According to r²SCAN+rVV10, LaMgGaTe4 (I222) has a volume of 32 Å³/atom.

At the r²SCAN level, BaTa5Ni3 (R-3m) shows a volume of 18 Å³/atom.

According to r²SCAN, Ba<sub>3</sub>Sn<sub>3</sub>Bi<sub>4</sub> (I-43d) has a volume of 38 Å³/atom.

According to r²SCAN+rVV10, MgBe<sub>4</sub>Se<sub>5</sub> (P2<sub>1</sub>) has a volume of 19 Å³/atom.

At the r²SCAN level, YGaTeO<sub>6</sub> (P2<sub>1</sub>) shows a volume of 12 Å³/atom.

At the r²SCAN level, Li<sub>2</sub>O (lithia) (P-62m) shows a volume of 7 Å³/atom. In experiments on Li2O (Fm-3m), the volume is 8.26 Å³/atom (diffraction).

At the r²SCAN+U level, CsCoO<sub>2</sub> (C2/c) shows a volume of 19 Å³/atom.

At the r²SCAN level, Si<sub>3</sub>N<sub>4</sub> (silicon nitride) (I-42m) shows a volume of 10 Å³/atom. Measurements on Si3N4 (P63/m) find a volume of 10.40 Å³/atom (295 K, diffraction).

At the r²SCAN+U level, Cr2VO5 (C2/c) shows a volume of 10 Å³/atom.

At the r²SCAN level, V2GaSn (P-6m2) shows a volume of 19 Å³/atom.

At the r²SCAN+rVV10 level, Zn<sub>2</sub>AuSbO<sub>6</sub> (Ibca) shows a volume of 12 Å³/atom.

According to r²SCAN, SrZrSi (I4/mmm) has a volume of 27 Å³/atom.

At the r²SCAN level, SiB<sub>2</sub>O<sub>5</sub> (Pbam) shows a volume of 8 Å³/atom.

According to r²SCAN, LaNbSn<sub>2</sub> (Amm2) has a volume of 27 Å³/atom.

According to r²SCAN, Zn2BeWN4 (I-4) has a volume of 11 Å³/atom.

According to r²SCAN, Li2MgTi3Sb2Te3 (P63mc) has a volume of 23 Å³/atom.

According to r²SCAN, SrErAgSi<sub>3</sub> (Fmmm) has a volume of 21 Å³/atom.

At the r²SCAN+rVV10 level, Zr<sub>2</sub>Te<sub>3</sub>F<sub>2</sub> (P-1) shows a volume of 25 Å³/atom.

According to r²SCAN, PtGe<sub>3</sub> (P2<sub>1</sub>/m) (no spin) has a volume of 19 Å³/atom.

According to r²SCAN+rVV10, Mg<sub>3</sub>Sb<sub>2</sub>As<sub>4</sub> (C2/m) has a volume of 25 Å³/atom.

At the r²SCAN level, OsSb<sub>2</sub>O<sub>6</sub> (P-1) shows a volume of 13 Å³/atom.

At the r²SCAN+rVV10 level, CuHg<sub>3</sub>AlO<sub>5</sub> (P1) shows a volume of 14 Å³/atom.

According to r²SCAN, W5Mn2B6 (Amm2) has a volume of 10 Å³/atom.

At the r²SCAN+U level, CuCd<sub>2</sub>O<sub>3</sub> (P2<sub>1</sub>/c) shows a volume of 12 Å³/atom.